Simulation summary

At the GAM level, YCuOS (space group R-3m) shows a mean atomic volume of 16 Å³/atom.

In the lab, ZrSi (Cmcm) shows a volume of 17.49 Å³/atom (diffraction). At the PET-OMat-S (machine-learned potential) level, beta-ZrSi shows a mean atomic volume of 18 Å³/atom.

According to r2SCAN+SOC, ScHfMo4 (space group #216) (P = 5 GPa) has a mean atomic volume of 18 Å³/atom.

In the lab, unstrained TaCo3 (Pm-3m) shows a volume of 12.36 Å³/atom (diffraction). According to HSE, L12 TaCo3 (space group Pm-3m) (+1.6% biaxial strain in the (111) plane) has a mean atomic volume of 12 Å³/atom.